DFT results

When WReS₄ (P6̄m2) (pressurized to 4 GPa) is calculated with rev-vdW-DF2, the magnetic moment is 0.00 μ_B/atom.
We ran optB88-vdW on Sr₂PdAu₃Ge₄ (I2₁2₁2₁) (remark: doubtful: it includes the strain energy of another functional's geometry) and found that its ΔEf is -0.53 eV per atom.
We ran PBEsol on titanium mononitride and found that its V/N is 9.4 Å^3/atom. In the lab, it shows a volume of 9.51 Å³/atom (diffraction).
When RbBiO2 (R-3m) is calculated with PBE, the V/N is 19.2 Å^3/atom.
When ordered Ba₀.₅Sr₀.₅TiO₃ (Fm3̄m) is calculated with PBEsol, the calculated band gap is 1.81 eV. Experimentally, Ba0.5Sr0.5TiO3 (alloy, Pm-3m) has a band gap of 3.46 eV (film, optical absorption edge).
When AlTaO4 (I41md) (on the lattice of VTaO4) is calculated with r²SCAN, the average nearest-neighbour interatomic distance is 1.936 Å and the average Al-site bond length (6 nearest neighbors) is 1.985 Å.
We ran PBEsol on ordered Hf₀.₂₅Zr₀.₂₅Ti₀.₅N (Pmmm) (under biaxial strain of +1.2% in the (100) plane) and found that its unit-cell edge length a is 3.084 Å, its unit-cell parameter b is 4.436 Å, its cell parameter along the c axis is 6.291 Å, its D_calc is 8.133 g/cm^3, its average nearest-neighbour interatomic distance is 2.192 Å and its distance from hafnium to the closest atom in its first coordination shell is 2.179 Å.
We ran PBEsol on NbNF (Cmmm) and found that its unit-cell edge length a is 6.697 Å, its unit-cell parameter b is 7.510 Å, its cell parameter along the c axis is 2.962 Å, its D_calc is 5.614 g/cm^3 and its average nearest-neighbour interatomic distance is 2.033 Å.
We ran LDA on GeHf₂N₄ (P2₁/m) and found that its D_calc is 8.118 g/cm^3, its average nearest-neighbour interatomic distance is 1.929 Å, its unit-cell edge length a is 7.858 Å, its unit-cell parameter b is 3.325 Å, its cell parameter along the c axis is 8.542 Å and its conventional-cell β is 117.1 degrees.
We ran MACE-MPA-0 (machine-learned potential) on Ba2HfTiSe6 (P-3m1) (+1% uniaxial strain along [0001]) and found that its V/N is 28.5 Å^3/atom.
When ordered Ta₀.₅Nb₀.₅P (P6̄m2) is calculated with PET-OMat-S (machine-learned potential), the compression modulus is 190 GPa.
We ran PBE+D3(BJ) on Ga2Al4As3Sb3 (Cm) (-1.5% biaxial strain in the (100) plane) and found that its effective mass of electrons is 0.08 mₑ.
We ran PBE on AlBN₂ (P6̄2m) and found that its calculated band gap is 2.46 eV.
We ran SevenNet-0 (machine-learned potential) on NaY₃S₃TeSe (P6̄) and found that its ΔEf is -1.38 eV per atom.
We ran PBEsol on CaCNBi (R3m) and found that its ΔEf is 0.08 eV per atom.
When ordered AlP₀.₅As₀.₅ (R3m) (-3% biaxial strain in (0001), no Poisson relaxation) is calculated with LDA, the effective mass of electrons is 0.31 mₑ.
When a sheet of HfSeTe (on the lattice of VSeTe) is calculated with PBEsol (remark: doubtful), the work function φ is 4.84 eV.
When LaCrGe₃ (P6₃/mmc) is calculated with LDA, the DOS near EF (about ±0.2 eV) is 0.390 states/eV per atom, the spin polarization near the Fermi level is -48.91 % and the highest spin moment of any atom is 1.344 Bohr magnetons. Measurements on LaCrGe3 (P63/mmc) find an ordered moment of 1.4 μB (hexagonal perovskite, for Cr, 5 K, neutron powder diffraction).
We ran rigid-ion Morse (force field) on ordered BaZr₀.₅Ti₀.₅O₃ (Fm3̄m) (R3m starting geometry) and found that its ΔE relative to Fm3̄m is 0.00 meV atom⁻¹.
When LaLuAl₂O₆ (Pmma) is calculated with PBE (remark: doubtful), the direction-averaged hole mass mh (harmonic mean) is 1.481 mₑ.
We ran WC on PtNi2 (P21/m) (no spin) and found that its calculated band gap is 0.00 eV.
When indium(I) oxide (Pn3̄m) is calculated with PBE, the DOS near EF (about ±0.2 eV) is 0.514 states/eV per atom.
We ran revPBE+D3(BJ) on Sb₂SSeTe (R3m) and found that its effective mass of electrons is 0.30 mₑ.
We ran PBE+D3(BJ) on ordered MoS₁.₅Te₀.₅ (P3m1) and found that its ΔEf is -0.79 eV per atom.